Calculated properties

Formula  Space group  Case  Method  Remark  Result  lab value
Ba2AuCuAs2  P-6m2  at 2 GPa  r²SCAN  -  electronic density of states near the Fermi level (within about 0.2 eV) 0.076 states/eV per atom  -
Ta5Ru  C2/m  -1.5% biaxial strain in the (001) plane, other dimensions held  MACE-MPA-0 (machine-learned potential)  -  strain energy Es 15.04 meV per atom; mean in-plane stress σ∥ (positive = tensile) -9.680 GPa  -
BaAgAl2  R-3m  -  HSE  -  lowest q = 0 optical phonon frequency ν_opt (minus sign if imaginary) 63.72 1/cm  -
Y6Rh2Al5SnGe4  Amm2  -  r²SCAN  -  ρ 5.917 g/cc; mean nearest-neighbor separation 2.746 Å; a-axis lattice constant 8.484 Å; b lattice parameter 12.03 Å; unit-cell parameter c 7.058 Å; avg. NN distance at the Sn site (12 neighbors) 3.057 Å  -
TaNbSi2P2  Pm  -  r²SCAN  doubtful: the cell's symmetry or starting geometry may have kept it from a lower structure  E_f -0.35 eV/atom  -
TaNb2As3  Immm  at 3 GPa  r²SCAN  -  a-axis lattice constant 3.703 Å; b lattice parameter 5.199 Å; unit-cell parameter c 11.15 Å; ρ 9.154 g/cc; mean nearest-neighbor separation 2.570 Å; avg. NN distance at the As site (6 neighbors) 2.618 Å  -
Na2AgTlF6  R3  -3% biaxial strain in the (11-20) plane, other dimensions held  LDA  -  me* 0.56 m₀  -
ordered YTa0.5Nb0.5O4  P2  on the lattice of In2TaNbO8  LDA  -  theoretical Eg 3.67 eV  -
Ti7CoCu8  Pmm2  +3% uniaxial strain along [001]  MACE-MPA-0 (machine-learned potential)  -  strain energy Es 3.143 meV per atom; σ (uniaxial, tension positive) 2.243 GPa  -
ordered Cd0.5Zn0.5S0.5Se0.5  Pmm2  -  TM  doubtful: it includes the strain energy of another functional's geometry  E_f -0.61 eV/atom  -
rock-salt YSe  Fm-3m  -  HSE  -  V/N 23.6 Å³/atom  volume = 23.76 Å³/atom (diffraction)
ScTi2BiO6  I4mm  -  r²SCAN  -  net magnetic moment μ 0.17 μB/atom  -
BeZnSiGeAs4  C2  I-4 order  HSE  -  a-axis lattice constant 7.774 Å; b lattice parameter 10.94 Å; unit-cell parameter c 5.496 Å; ρ 4.769 g/cc; mean nearest-neighbor separation 2.329 Å  -
CuCoP2O7  C2  at 4 GPa  LDA+U  -  theoretical Eg 0.00 eV  -
Ti2V2CN3  Cmmm  -  BLYP  -  electronic density of states near the Fermi level (within about 0.2 eV) 0.544 states/eV per atom  -
C20H17ClN2O4  P1  at 4.5 GPa  MVS  doubtful  directional harmonic mean hole mass ⟨1/mh*⟩⁻¹ 2.291 m₀  -
CeLi2In  P4/mmm  P4/mmm order with 67% unlike pairs  GGA-PBEsol  -  V/N 20.7 Å³/atom  -
B2Al4N3As3  P3m1  -  PET-OMat-S (machine-learned potential)  without LO-TO splitting  top zone-centre optical mode 1041 1/cm  -
CrCuNi2  F222  -  MACE-MPA-0 (machine-learned potential)  -  arithmetic mean of the Voigt and Reuss shear moduli 83.71 GPa; aggregate Young's modulus Y (VRH) 214.6 GPa; frequency of the highest optical mode at Γ in the computed cell 270.2 1/cm; Hill-averaged Poisson ratio 0.282; polycrystalline P-wave velocity 5.766 km/s; aggregate shear-wave velocity VS 3.177 km/s  -
Ce2O2Cl5  Cmmm  -0.75% biaxial strain in the (010) plane  r2SCAN+D3(BJ)-ATM  -  strain energy Es 1.157 meV per atom; mean in-plane stress σ∥ (positive = tensile) -1.106 GPa  -
LaRuOsSi2  I-4m2  -  PET-OMat-S (machine-learned potential)  -  elastic stiffness coefficient c44 74.45 GPa; Hill-averaged Poisson ratio 0.253; polycrystalline P-wave velocity 5.000 km/s; aggregate shear-wave velocity VS 2.876 km/s; Debye temperature from elastic constants 362.7 K  -
C6H8B2O4  P-1  -  evGW@r2SCAN  -  theoretical lowest direct bandgap 6.617 eV  -
Ca2Lu2O5  P4/mmm  -  MACE-MPA-0 (machine-learned potential)  -  V/N 15.4 Å³/atom  -
Sc5GaN6  C2/m  +2% biaxial strain in the (001) plane  HSE  -  a-axis lattice constant 5.573 Å; b lattice parameter 9.646 Å; unit-cell parameter c 5.434 Å; ρ 4.581 g/cc; mean nearest-neighbor separation 2.240 Å; shortest Sc–X distance (X in the first shell) 2.236 Å  -
Ti3Sn  Pm-3m  +3.38% shear strain between [110] and [001]  PET-MAD-S 1.6 (machine-learned potential)  -  strain energy Es 3.963 meV per atom; τ 2.146 GPa  -
ordered Sc0.75In0.25N  Pm-3m  +1% biaxial strain in the (001) plane  LDA  -  strain energy Es 3.000 meV per atom; mean in-plane stress σ∥ (positive = tensile) 4.149 GPa  -
C4H8N2O4  C2/m  +1.2% shear strain between [100] and [010]  DD-RSH-CAM  -  theoretical lowest direct bandgap 7.262 eV  -
beta-berlinite (aluminum phosphate)  -  -  GGA-PBEsol  -  V/N 14.4 Å³/atom  AlPO4 (P3121): volume = 12.89 Å³/atom (diffraction)
BaCO3  Pmmn  -  M08-HX  -  theoretical lowest direct bandgap 9.513 eV  -
Mg2LaSmCu4  P-6m2  +1% uniaxial strain along [0001]  GGA-PBEsol  -  a-axis lattice constant 4.552 Å; unit-cell parameter c 8.726 Å; ρ 6.279 g/cc; mean nearest-neighbor separation 2.754 Å; shortest Sm–X distance (X in the first shell) 2.836 Å; maximum first-shell bond length around samarium 3.368 Å  -
TiTaNi5Pt  Pmm2  -  PET-OMat-S (machine-learned potential)  -  arithmetic mean of the Voigt and Reuss shear moduli 81.69 GPa; aggregate Young's modulus Y (VRH) 216.1 GPa; Hill-averaged Poisson ratio 0.323; polycrystalline P-wave velocity 5.158 km/s; aggregate shear-wave velocity VS 2.638 km/s; Debye temperature from elastic constants 377.3 K  -
CsCu2P  I41/amd  at 0.5 GPa  HSE  -  theoretical Eg 1.69 eV  -